DFT results

In experiments on FeCO3 (R-3c), the volume is 9.76 Å³/atom (diffraction). With DFT-PBE, we obtain for siderite (FeCO3) a cell volume per atom of 9.8 Å³/atom. With PET-OMat-S (machine-learned potential), we obtain for Mg2CdHgTe4 (Cm, No. 8) a cell volume per atom of 35.5 Å³/atom.